Simulation summary

When Ag2WBr6 [R-3] (-0.75% (0001) biaxial strain) is calculated with rev-vdW-DF2, the average volume per atom is 26.8 Å³/atom.
When Cu6SnO8 [Fm-3m] (under 6 GPa pressure) is calculated with optB88-vdW, the average volume per atom is 12.8 Å³/atom.
We ran r2SCAN+SOC on Hf2Ti2IrCu [P4/mmm] (-1.2% (001) biaxial strain) and found that its average volume per atom is 16.7 Å³/atom.
When PuSi (plutonium monosilicide) [Pnma] is calculated with r²SCAN, the average volume per atom is 22.1 Å³/atom. As measured, it has a volume of 21.85 Å³/atom (diffraction).
We ran rev-vdW-DF2 on PbH4 [C2/c] (at 2 GPa) and found that its average volume per atom is 12.5 Å³/atom.
When Ge3Sn4C3 [R3m] (under 2.5 GPa pressure) is calculated with CHGNet 0.3.0 (machine-learned potential), the average volume per atom is 19.1 Å³/atom.
We ran PET-OMat-S (machine-learned potential) on TiPd2CoSi4 [Pm] and found that its average volume per atom is 14.0 Å³/atom.
When InAl5P2As4 [P3m1] (under 1 GPa pressure) is calculated with r²SCAN, the average volume per atom is 22.6 Å³/atom.
We ran r²SCAN on NiZnAs [F-43m] and found that its average volume per atom is 14.8 Å³/atom.
We ran BEEF-vdW on CrPt2Ag [P4/mmm] and found that its average volume per atom is 15.7 Å³/atom.
We ran SevenNet-l3i5 (machine-learned potential) on Hf4ZrSnN8 [Amm2] and found that its average volume per atom is 12.2 Å³/atom.
We ran PET-OMat-S (machine-learned potential) on BiTlF6 [Fm-3m] (uniaxially strained by +1.2% along [001]) and found that its average volume per atom is 22.5 Å³/atom.